DFT results

An atomically thin sheet of SnBr2 was studied in MS2, where its CBM depth below vacuum equals 4.09 eV.
Ti2NbTa2C5 in R3m (-3% uniaxial strain along [0001], other dimensions held) was studied in GGA-PBEsol, where its avg. NN distance r_NN equals 2.165 Å, its shortest Ti nearest-neighbour distance equals 2.147 Å and its longest Ti–X distance (X = first-shell neighbor) equals 2.157 Å.
Within GGA-PBEsol, NbMo in Cmmm is found to have a mean atomic volume of 16.4 Å^3/atom.
trigonal Te in P3121 (+1% biaxial strain in the (0001) plane) was studied in GGA-PBE, where its wavenumber of the lowest-lying optical phonon at the Brillouin zone centre (negative if imaginary) equals 82.09 cm⁻¹.
Within PBE+D3(BJ), ordered W0.5Mo0.5S1.75Se0.25 in P3m1 is found to have a mean atomic volume of 17.6 Å^3/atom.
Within MACE-MPA-0 (machine-learned potential), NbMoIr3Co3 in Pm is found to have a Voigt–Reuss–Hill shear modulus of 130.6 GPa and an E_Hill of 339.6 GPa.
Within PET-OMAD-S (machine-learned potential), α-Sn in Fd-3m (+1.6% uniaxial strain along [001], other dimensions held) is found to have an elastic strain energy of 1.682 meV atom⁻¹ and an axial stress under uniaxial loading (tensile positive) of 0.917 GPa.
LaLuGa2O6 in P4/mmm was studied in GGA-PBE, where its elastic stiffness coefficient c33 equals 317.5 GPa, its elastic stiffness coefficient c44 equals 78.33 GPa, its Poisson's ratio from the Hill-averaged bulk and shear moduli equals 0.288, its longitudinal wave speed c_L in a polycrystal equals 6.150 km s⁻¹, its speed of sound (shear waves, polycrystal) equals 3.354 km s⁻¹ and its Debye temperature from elastic constants equals 493.2 K.
When TiNiSi (Pnma) is measured, a = 6.148, b = 3.67, c = 7.017 Å (diffraction, on the paper's own axes). Within GGA-PBEsol, orthorhombic TiNiSi in Pnma is found to have a unit-cell edge length a of 6.092 Å, a lattice constant b of 3.627 Å, a lattice parameter c of 6.952 Å, a density ρ of 5.822 g/cm^3, an avg. NN distance r_NN of 2.375 Å and a shortest Si nearest-neighbour distance of 2.283 Å.
Experimentally, Pt3Mn (Pm-3m) has an ordered moment of 3.72 μB (for Mn, Mn site, incompletely ordered alloy, polarized neutron diffraction). L12 Pt3Mn was studied in GGA-PBE, where its DOS within ~0.2 eV of E_F equals 0.802 states/eV per atom, its spin polarization near the Fermi level equals 22.36 % and its maximum local spin moment equals 3.773 Bohr magnetons.
When GaAs (zincblende, F-43m) is measured, the bulk modulus is 75.3 GPa. wurtzite GaAs in P63mc was studied in DFT-LDA, where its incompressibility equals 74 GPa.
Within revPBE+D3, NaInO2 in R-3m (+1.6% biaxial strain in the (0001) plane) (remark: doubtful) is found to have a direction-averaged hole mass m_h (harmonic mean) of 1.911 m_e.
Within GGA-PBEsol, Cd6S5Se in P3m1 is found to have an incompressibility of 59 GPa.
In experiments on Au (Fm-3m), the shear modulus is 27.9 GPa (polycrystal, cast block, average over directions, torsion), the Young's modulus is 80 GPa (fcc, 298 K), the C44 is 42 GPa (cubic, single crystal, 296.5 K) and the transverse speed of sound is 1.2 km/s (polycrystal, 295 K). Within GGA-PBEsol, Au in Fm-3m is found to have a DOS within ~0.2 eV of E_F of 0.283 states/eV per atom, a Fermi velocity averaged over the Fermi surface of 13.39 10⁵ m/s, a Voigt–Reuss–Hill shear modulus of 24.86 GPa, an E_Hill of 71.27 GPa, an elastic stiffness coefficient c44 of 37.00 GPa and a speed of sound (shear waves, polycrystal) of 1.135 km s⁻¹.
Within DFT-LDA, CsGaO2 in Fd-3m (at 5 GPa) is found to have a calculated E_g of 3.52 eV.
Within WC, MnCoPtNi in Pmmm (-0.75% biaxial strain in the (100) plane) is found to have a magnetic moment per atom of 1.09 Bohr magnetons per atom.